DFT results

Task: estimate the DFT (PBE) result for zinc-blende ZnS (F-43m) (at 10 GPa).
Answer: mean atomic volume 18 Å³ per atom
In experiments on ZnS (F-43m) at ambient pressure, the volume is 19.84 Å³/atom (diffraction).

Q: What does DFT (r2SCAN) give for NbTiN$_2$ (P$\bar{6}$m2)?
A: The DOS within ~0.2 eV of E$_F$ is 0.605 states/eV per atom, the mean Fermi velocity ⟨v$_F$⟩ is 2.386 10⁵ m/s, the Hill shear modulus is 181.9 GPa, the aggregate Young's modulus Y (VRH) is 453.7 GPa, the single-crystal elastic constant C11 is 553.6 GPa and the single-crystal elastic constant C12 is 185.0 GPa.